With PBEsol, we obtain for Fe4CoZn5 in P4/mmm a calculated band-gap energy of 0.0 eV.
Calculations on trigonal NaCrSe<sub>2</sub> in No. 164 with PET-OMat-S (machine-learned potential) yield an enthalpy of formation of -0.8 eV atom⁻¹.
With HSE03, we obtain for cubic RaSrCaFeS<sub>6</sub> in No. 216 (FM ordering) a maximum local spin moment of 2.979 μ_B.
With r2SCAN, we obtain for trigonal SrBa<sub>2</sub>Te<sub>3</sub> in No. 164 (at the lattice parameters of SrPb<sub>2</sub>Te<sub>3</sub>) a calculated E<sub>g</sub>^dir of 2.121 eV.
Calculations on tetragonal Ni<sub>12</sub>InSi<sub>3</sub> in No. 123 with optB86b-vdW yield an electronic DOS in a window of about ±0.4 eV centered on the Fermi energy of 0.827 states/eV per atom.
With PET-MAD-S 1.6+D3(BJ) (machine-learned potential), we obtain for C20H8S2 in P21/c (at 6 GPa) a volume of 9 A^3/atom. In the lab, C20H8S2 (P21/c) at ambient pressure shows a volume of 10.75 Å³/atom (173 K, diffraction).
Calculations on monoclinic tin(II) oxalate in No. 15 with LDA yield a calculated band-gap energy of 2.4 eV.
With PET-OMat-S (machine-learned potential), we obtain for Ta3Co5 in Cmmm an enthalpy of formation of -0.2 eV atom⁻¹.
With SevenNet-0 (machine-learned potential), we obtain for monoclinic MnFe<sub>5</sub>CoGe in No. 10 (biaxial ε<sub>∥</sub> = +3%, (100) plane) a volume of 12 A^3/atom.
Calculations on orthorhombic CoIn<sub>2</sub> in No. 70 (pressurized to 10 GPa) with HSE06 yield an electronic DOS in a window of about ±0.4 eV centered on the Fermi energy of 0.419 states/eV per atom.
Calculations on Hf2TiCrN4 in Pmm2 with HSE06 yield a maximum local spin moment of 2.997 μ_B.
With r2SCAN, we obtain for MnP-type molybdenum monoarsenide a distance from As to its farthest first-shell neighbor of 2.977 Å.